Calculated properties

formula; symmetry; functional; remark; highest-frequency Γ mode without LO–TO splitting [cm⁻¹]; experiment
IrTi2; I4/mmm; PET-OMat-S (machine-learned potential); without LO-TO splitting; 352; -
In2Ag7Ba3; R-3m; PET-OMat-S (machine-learned potential); without LO-TO splitting; 143; -
MgTiO3; P-1; rigid-ion Morse (force field); without LO-TO splitting; 854; MgTiO3 (R-3): highest zone-centre phonon 714 cm⁻¹ (powder, 293 K, Raman spectroscopy)
ZrRb2Cl4Br2; I4/m; PET-MAD-S 1.6+D3(BJ) (machine-learned potential); without LO-TO splitting; 311; -
CuSc2Mg2; I4/mmm; PBEsol; without LO-TO splitting; 259; -
AuPS2; Pm; PET-OMat-S+D3(BJ) (machine-learned potential); without LO-TO splitting; 544; -
Ir4FeRu4; I4/mmm; PBEsol; without LO-TO splitting; 236; -
GaAl2As3; Cmc21; MACE-MPA-0 (machine-learned potential); without LO-TO splitting; 329; -
NbBa2O4; I4/mmm; MACE-MPA-0 (machine-learned potential); without LO-TO splitting; 472; -
Zn2Cu2PdTi2; R-3m; r2SCAN; without LO-TO splitting; 290; -
NbNaK2Se4; I-42m; PET-MAD-S 1.6 (machine-learned potential); without LO-TO splitting; 308; -
Lu2SnCl2; P-3m1; optB88-vdW; without LO-TO splitting; 214; -